First-principles data

- ZrSn₂S₄Se₂ (space group Cm): r2SCAN+D3(BJ) V/N 23.9 Å3/atom
- Cu3NiZn4 (space group I4/mmm): PBEsol V/N 12.1 Å3/atom
- Cs2PbSnICl5 (space group Pmmm): PET-OMat-S (machine-learned potential) V/N 39.5 Å3/atom
- β-cristobalite silicon(IV) oxide (space group I4̄2d): r2SCAN V/N 15.0 Å3/atom [measured: SiO2 (P3221): volume = 13.03 Å³/atom (diffraction)]
- HfTaMoNb₂C₅ (space group Imm2): PBE V/N 11.3 Å3/atom
- SnGe2C3 (space group P3m1): LDA V/N 12.7 Å3/atom
- NbSSe (space group R3m): PBE+D3(BJ) V/N 19.6 Å3/atom
- rhombohedral lithium metaniobate (space group R3c): MACE-MPA-0 (machine-learned potential) V/N 11.2 Å3/atom [measured: volume = 10.62 Å³/atom (293 K, diffraction)]
- HfZrTi₂O₈ (space group P4̄m2): PET-MAD-S 1.6 (machine-learned potential) V/N 10.6 Å3/atom
- SnSeTe (space group P3m1): PBEsol V/N 26.9 Å3/atom
- MgZnHf4N6I2 (space group I4/mmm): PET-OMat-S (machine-learned potential) V/N 15.2 Å3/atom
- WMoO₆ (space group Pmn2₁): rev-vdW-DF2 V/N 12.7 Å3/atom
- AlInP₂ (space group P4̄m2): GFN1-xTB (tight binding) V/N 23.8 Å3/atom
- In₂SeS (space group P6̄m2): LDA V/N 26.8 Å3/atom
- Al3InGa2As6 (space group P1): MACE-MPA-0 (machine-learned potential) V/N 24.4 Å3/atom
- In₄Sb₃As (space group P4̄3m): PET-OMat-S+D3(BJ) (machine-learned potential) V/N 33.4 Å3/atom
- indium sesquitelluride (space group Cm): PBEsol V/N 35.0 Å3/atom [measured: In2Te3 (F-43m): volume = 35.18 Å³/atom (diffraction)]
- Pb₂Cd₂Se₃S (space group I4/mmm): MACE-MPA-0 (machine-learned potential) V/N 26.3 Å3/atom
- Si2SnGe (space group P-4m2): GFN1-xTB (tight binding) V/N 24.9 Å3/atom
- Hf₅ZrN₈ (space group I4̄): PET-OMat-S (machine-learned potential) V/N 15.6 Å3/atom
- HfPdSi (space group Pnma): PBE V/N 16.3 Å3/atom [measured: volume = 16.05 Å³/atom (diffraction)]
- SnSi₅Ge₁₀ (space group Imm2): PBE V/N 23.4 Å3/atom
- Mo₄SSeTe₆ (space group Pm): PBE+D3(BJ) V/N 22.9 Å3/atom
- Na2PtO2 (space group Immm): PET-OMAD-S (machine-learned potential) V/N 13.6 Å3/atom [measured: volume = 13.71 Å³/atom (diffraction)]